compound	space group	system	experiment	method	remark	result
Ni$_{5}$CuSe$_{8}$	F$\bar{4}$3m, no. 216	-	-	DFT-r2SCAN	-	lattice parameter a 9.989 angstrom
Al$_{8}$PAs$_{3}$Sb$_{4}$	Pm, no. 6	Sn atom occupying an Al lattice site (Sn$_{\mathrm{Al}}$) (site 7 of 8), on 1 of 16 sublattice sites	-	DFT-r2SCAN	-	lattice parameter a 7.323 angstrom; length of lattice vector b 4.160 angstrom; length of lattice vector c 13.65 angstrom; average of the 4 shortest interatomic distances from the doping site 2.762 angstrom; change in average atomic volume 1.318 %
Pd$_{9}$CoFe$_{2}$	P4/mmm, no. 123	-	-	DFT-r2SCAN	-	lattice parameter a 3.849 angstrom; length of lattice vector c 11.62 angstrom
SnSrO$_{3}$	Imma, no. 74	As atom occupying a Sn lattice site (As$_{\mathrm{Sn}}$), on 1 of 6 sublattice sites	-	DFT-r2SCAN	-	lattice parameter a 5.697 angstrom; length of lattice vector b 8.029 angstrom; length of lattice vector c 5.737 angstrom; average of the 6 shortest interatomic distances from the doping site 1.953 angstrom; change in average atomic volume -1.075 %
In$_{4}$NP$_{2}$As	Pmm2, no. 25	-	-	DFT-r2SCAN	-	lattice parameter a 4.043 angstrom; length of lattice vector b 8.177 angstrom; length of lattice vector c 5.657 angstrom
CuAl2-type FeGe$_{2}$	-	Ru atom occupying a Fe lattice site (Ru$_{\mathrm{Fe}}$), on 1 of 8 sublattice sites	-	DFT-r2SCAN	-	lattice parameter a 5.934 angstrom; length of lattice vector c 4.962 angstrom; average of the 10 shortest interatomic distances from the doping site 2.581 angstrom; change in average atomic volume 1.433 %
Cu$_{2}$SrO$_{4}$	I4$_{1}$/a, no. 88	Se atom occupying an O lattice site (Se$_{\mathrm{O}}$), on 1 of 16 sublattice sites	-	DFT-HSE06	-	lattice parameter a 6.098 angstrom; length of lattice vector c 9.542 angstrom; average of the 2 shortest interatomic distances from the doping site 2.201 angstrom; change in average atomic volume 5.884 %
EuC$_{2}$	I4/mmm, no. 139	-	-	DFT-PBEsol	-	lattice parameter a 3.808 angstrom; length of lattice vector c 6.411 angstrom; theoretical density 6.286 g/cm^3; ⟨d$_{NN}$⟩ 1.708 angstrom; shortest interatomic contact 1.278 angstrom
AlIn$_{2}$N$_{3}$	P6$_{3}$mc, no. 186	Ge atom occupying an Al lattice site (Ge$_{\mathrm{Al}}$), on 1 of 8 sublattice sites	-	DFT-r2SCAN	-	lattice parameter a 3.394 angstrom; length of lattice vector c 16.75 angstrom; average of the 4 shortest interatomic distances from the doping site 1.982 angstrom; change in average atomic volume 0.720 %
Cr$_{2}$SrAs$_{2}$	I4/mmm, no. 139	-	a = 3.918, c = 13.05 Å	DFT-r2SCAN	not the ground state	lattice parameter a 4.098 angstrom; length of lattice vector c 12.46 angstrom
kesterite-type ZnCu$_{2}$GeS$_{4}$	-	Pt atom occupying a Ge lattice site (Pt$_{\mathrm{Ge}}$), on 1 of 4 sublattice sites	-	DFT-r2SCAN	-	lattice parameter a 5.344 angstrom; length of lattice vector c 10.38 angstrom; average of the 4 shortest interatomic distances from the doping site 2.311 angstrom; change in average atomic volume 0.000 %
InAuPd$_{2}$	P4/mmm, no. 123	Ni atom occupying an Au lattice site (Ni$_{\mathrm{Au}}$), on 1 of 8 sublattice sites	-	DFT-r2SCAN	-	lattice parameter a 4.126 angstrom; length of lattice vector c 3.859 angstrom; average of the 12 shortest interatomic distances from the doping site 2.800 angstrom; change in average atomic volume -1.148 %
Ti3Ta4NbC4	P3m1	Zr substituting for Nb, 1 in 4	-	DFT-r2SCAN	-	lattice parameter a 3.098 angstrom; length of lattice vector c 19.77 angstrom; average of the 3 shortest interatomic distances from the doping site 2.275 angstrom; change in average atomic volume 0.654 %
Nb$_{2}$ZrC$_{2}$	Immm, no. 71	-	-	DFT-r2SCAN	-	lattice parameter a 3.250 angstrom; length of lattice vector b 4.370 angstrom; length of lattice vector c 9.971 angstrom; theoretical density 7.059 g/cm^3; ⟨d$_{NN}$⟩ 2.210 angstrom; shortest interatomic contact 2.180 angstrom
In$_{8}$CoCa$_{2}$	P4/mmm, no. 123	-	-	DFT-r2SCAN	-	lattice parameter a 4.593 angstrom; length of lattice vector c 12.27 angstrom
wurtzite MgSe	-	I atom occupying a Se lattice site (I$_{\mathrm{Se}}$), on 1 of 36 sublattice sites	-	DFT-r2SCAN	-	lattice parameter a 4.243 angstrom; length of lattice vector c 6.854 angstrom; average of the 4 shortest interatomic distances from the doping site 2.947 angstrom; change in average atomic volume 1.574 %
H6AlO4Br	C2/c	Cl substituting for Br, 1 in 4	-	DFT-HSE06	-	lattice parameter a 9.022 angstrom; length of lattice vector b 13.55 angstrom; length of lattice vector c 5.175 angstrom; average of the 6 shortest interatomic distances from the doping site 2.351 angstrom; change in average atomic volume -1.518 %
Al$_{9}$Ga$_{12}$GeP$_{20}$	P3, no. 143	-	-	DFT-r2SCAN	-	lattice parameter a 10.25 angstrom; length of lattice vector c 9.477 angstrom
Hf2NbSb	P4/mmm	Ti substituting for Nb, 1 in 8	-	DFT-r2SCAN	-	lattice parameter a 3.636 angstrom; length of lattice vector c 6.240 angstrom; average of the 10 shortest interatomic distances from the doping site 3.028 angstrom; change in average atomic volume -0.080 %
Zr8C3N2	C2/m	O substituting for C (site 2 of 2), 1 in 6	-	DFT-r2SCAN	-	lattice parameter a 11.39 angstrom; length of lattice vector b 6.575 angstrom; length of lattice vector c 5.716 angstrom; average of the 6 shortest interatomic distances from the doping site 2.296 angstrom; change in average atomic volume -1.084 %
VTi$_{3}$Te$_{8}$	R$\bar{3}$m, no. 166	-	-	r2SCAN+D3(BJ)	-	lattice parameter a 7.467 angstrom; length of lattice vector c 20.58 angstrom
BiSb3Se4Te2	Cm	-	-	rVV10	-	lattice parameter a 7.369 angstrom; length of lattice vector b 4.251 angstrom; length of lattice vector c 19.62 angstrom
AlGa$_{3}$P$_{3}$As	Pmm2, no. 25	-	-	DFT-r2SCAN	-	lattice parameter a 3.894 angstrom; length of lattice vector b 3.895 angstrom; length of lattice vector c 22.05 angstrom
Pb$_{4}$S$_{3}$Se	Pmmn, no. 59	-	-	DFT-HSE06	-	lattice parameter a 4.247 angstrom; length of lattice vector b 6.037 angstrom; length of lattice vector c 17.01 angstrom; theoretical density 7.646 g/cm^3; ⟨d$_{NN}$⟩ 2.986 angstrom; shortest interatomic contact 2.976 angstrom